Calculated properties

tetragonal magnesium platinum silicide MgPt6Si in P4/mmm
functional: r2SCAN meta-GGA
volume: 14.8 Å³/atom

tetragonal ordered AlP0.8As0.2 in I-4, P = 1 GPa
functional: DFT (PBEsol)
volume: 20.7 Å³/atom

monoclinic rubidium actinium lanthanum selenide Rb2AcLaSe4 in P2/m
functional: DFT (PBEsol)
volume: 34.2 Å³/atom

In4GaAlAs6 in P3m1
functional: PET-OMAD-S+D3(BJ) (machine-learned potential)
volume: 25.6 Å³/atom

monoclinic manganese iron gold carbide Mn3FeAu2C2 in Pm
functional: PET-OMat-S (machine-learned potential)
volume: 11.9 Å³/atom

orthorhombic RbO2Cl in Cmcm, (001) biaxial strain, ε = -1%
functional: DFT-LDA
volume: 18.0 Å³/atom

BaAgI2Br in C2
functional: r2SCAN meta-GGA
volume: 39.4 Å³/atom

monoclinic Os2Ca2Ge2C in C2/m
functional: r2SCAN meta-GGA
volume: 18.2 Å³/atom

tetragonal ordered AlP0.75Sb0.25 in I-42m
functional: PET-OMat-S (machine-learned potential)
volume: 22.9 Å³/atom

cubic Li3PS4 in P-43m
functional: PET-OMAD-S (machine-learned potential)
volume: 19.2 Å³/atom

rhombohedral silver bromide AgBr3 in R-3m
functional: r2SCANh
volume: 31.5 Å³/atom

monoclinic tin oxide SnO2 in C2/m
functional: PET-MAD-S 1.6+D3(BJ) (machine-learned potential)
volume: 14.0 Å³/atom
measured: SnO2 (P42/mnm): volume 11.92 Å³/atom (diffraction)

rhombohedral ordered Cd0.5Zn0.5S0.75Te0.25 in R3m
functional: Stillinger-Weber (force field)
volume: 24.0 Å³/atom

P2Se3 in P21/m
functional: r2SCAN+rVV10
volume: 23.2 Å³/atom

orthorhombic GaIn2BAs4 in Pmm2
functional: r2SCAN+rVV10
volume: 22.7 Å³/atom

orthorhombic sodium lead antimonide Na2PbSb2 in Ibam
functional: HSE06 hybrid DFT
volume: 35.3 Å³/atom

rhombohedral SnPb3STe3 in R3m, -2% uniaxial strain parallel to [0001]
functional: r2SCAN+rVV10
volume: 31.2 Å³/atom

tetragonal BiSeO in I4/mmm
functional: DFT (PBEsol)
volume: 20.2 Å³/atom

monoclinic BiAg2AsO6 in C2, -1.2% uniaxial strain parallel to [100]
functional: DFT (PBEsol)
volume: 13.6 Å³/atom

LaScNi2Sn2 in P-3m1, at 3 GPa
functional: r2SCAN meta-GGA
volume: 20.3 Å³/atom

orthorhombic Ta-Al compound TaAl in Cmcm
functional: HSE06 hybrid DFT
volume: 16.6 Å³/atom

orthorhombic ordered In0.8Al0.2P in Imm2
functional: PET-MAD-S 1.6 (machine-learned potential)
volume: 24.6 Å³/atom

orthorhombic Ta-Co-Ir-Rh compound Ta2Co2Ir3Rh in Fmmm
functional: MACE-MPA-0 (machine-learned potential)
volume: 14.2 Å³/atom

triclinic ScInCu2Se3S in P1
functional: DFT (PBEsol)
volume: 22.9 Å³/atom